Calculated properties

Ba$_{2}$AsH (P4/nmm) | hybrid DFT (HSE06) | theoretical smallest direct gap: 1.25 eV
Co$_{2}$TeSe (Pmmn), double counting: fixed, kelvin: 600 | PBEsol+DMFT at 600 K with a fixed double counting, paramagnetic | band gap of the paramagnetic state from DMFT: 0.0 eV | DMFT mass enhancement 1/Z: 2.4 | Sommerfeld constant per formula unit calculated within DMFT: 21.3 mJ/(mol K²) | largest long-time local moment (z component, paramagnetic DMFT): 0.7 Bohr magnetons | highest DMFT-calculated instantaneous local moment along the quantization axis: 1.54 Bohr magnetons
VCu$_{2}$CsSe$_{4}$ (Ama2) | DFT (PBEsol) | crystallographic density D$_{x}$: 5.09 g/cm^3
silver fluoborate (I4$_{1}$/a) | DFT (PBE) | enthalpy of formation: -2.28 eV per atom
CoMo$_{3}$Zr$_{2}$ (R-3m) | DFT (r2SCAN) | theoretical bandgap energy: 0.00 eV
LiCoVO4 (Imma) | DFT (r2SCAN) | enthalpy of formation: -2.18 eV per atom
V4C2N (Pnma) | DFT (r2SCAN) | enthalpy of formation: -0.75 eV per atom
Ba$_{2}$SiSe$_{4}$ (Pnma) | HSEsol | V/N: 29.1 Å3/atom
RuBaCl$_{6}$ (R-3m) | r2SCAN+rVV10 | maximum local magnetic moment: 1.28 Bohr magnetons | saturation magnetisation μ_0M_s: 0.00 T | energy of the lowest non-ferromagnetic order relative to the ferromagnetic state: -16 meV per magnetic atom
lithium zinc nitride (F-43m) | DD-r2SCANH with spin-orbit coupling | theoretical bandgap energy: 2.13 eV; vs expt.: band gap 1.91 eV (at an unstated temperature)
hexagonal dipotassium hexafluoromanganate | r2SCAN+U (remark: the magnetic order is undecided) | maximum local magnetic moment: 2.50 Bohr magnetons | saturation magnetisation μ_0M_s: 0.27 T | energy of the lowest non-ferromagnetic order relative to the ferromagnetic state: 0.0 meV per magnetic atom
CNBr3 (Pnma) | HSE06+D3 | enthalpy of formation: 0.37 eV per atom
hexagonal caesium magnesium chloride | r2SCAN0 | theoretical smallest direct gap: 7.88 eV | crystallographic density D$_{x}$: 3.09 g/cm^3 | formation energy ΔE$_{cp}$ relative to the most competing phases: -32 meV/atom; vs expt.: band gap 8.5 eV, density 3.09 g/cm³ (hexagonal, CsNiCl3 type, single crystal, X-ray density)
Cu$_{2}$ScLi$_{3}$Ge$_{2}$ (I-42d) | DFT (PBE) | enthalpy of formation: -0.40 eV per atom
MgLiP (Pnma) | LAK | crystallographic density D$_{x}$: 1.92 g/cm^3 | formation energy ΔE$_{cp}$ relative to the most competing phases: 11 meV/atom
CdBiO$_{2}$Cl (P2$_{1}$/m) | hybrid DFT (HSE06) | net magnetic moment μ: 0.00 μB per atom
YTlSe$_{2}$ (P6$_{3}$/mmc) | DFT (LDA) | V/N: 27.2 Å3/atom
Zn$_{3}$Rb$_{2}$SiP$_{4}$ (C222) | hybrid DFT (HSE06) | theoretical bandgap energy: 1.41 eV
TaTlS$_{3}$ (R3m) | DFT (r2SCAN) | net magnetic moment μ: 0.00 μB per atom
FeAg$_{3}$Cl$_{6}$ (R3) | r2SCAN+U+rVV10 | enthalpy of formation: -0.78 eV per atom
red copper oxide (Pn-3m) | DFT (r2SCAN) | crystallographic density D$_{x}$: 6.21 g/cm^3 | formation energy ΔE$_{cp}$ relative to the most competing phases: 20 meV/atom | cohesive energy E$_{c}$: 4.03 eV per atom; vs expt.: density 6 g/cm³ (cubic), cohesive energy 1094.4 kJ/mol (standard enthalpy of atomisation at 298 K)
α-Pd$_{3}$Mg | DFT (r2SCAN) | crystallographic density D$_{x}$: 9.39 g/cm^3 | formation energy ΔE$_{cp}$ relative to the most competing phases: -9 meV/atom | cohesive energy E$_{c}$: 3.97 eV per atom | DOS at the Fermi level: 0.94 per eV per atom
LuCrB4 (Cmmm), no spin | DFT (r2SCAN) | V/N: 9.3 Å3/atom
RbCsO (P2$_{1}$/m) | G₀W₀@r2SCAN | theoretical fundamental band gap from G₀W₀: 3.02 eV
half-Heusler MgLiSb (F-43m) | DFT (PBE) | enthalpy of formation: -0.57 eV per atom
Ir$_{2}$RhTh$_{3}$P$_{3}$ (I4$_{1}$md) | DFT (r2SCAN) | net magnetic moment μ: 0.00 μB per atom
Sc2AlSi2 (P4/mbm) | DFT (r2SCAN) | crystallographic density D$_{x}$: 3.32 g/cm^3 | cohesive energy E$_{c}$: 4.94 eV per atom | DOS at the Fermi level: 0.31 per eV per atom
Ra2OsO5 (P4/mmm) | DFT (r2SCAN) | V/N: 18.0 Å3/atom
Ag3NiTeF3 (P6322) | DFT (PBE) | theoretical bandgap energy: 0.62 eV
Pd$_{2}$MnMgTe$_{2}$ (P-4m2) | DFT (r2SCAN) | net magnetic moment μ: 0.00 μB per atom
Ga$_{3}$Co$_{2}$Y (P6/mmm), treated as non-magnetic | DFT (r2SCAN) | crystallographic density D$_{x}$: 7.54 g/cm^3 | cohesive energy E$_{c}$: 4.07 eV per atom | DOS at the Fermi level: 0.91 per eV per atom
NaBPO$_{4}$F (P2$_{1}$) | DFT (r2SCAN) | enthalpy of formation: -2.59 eV per atom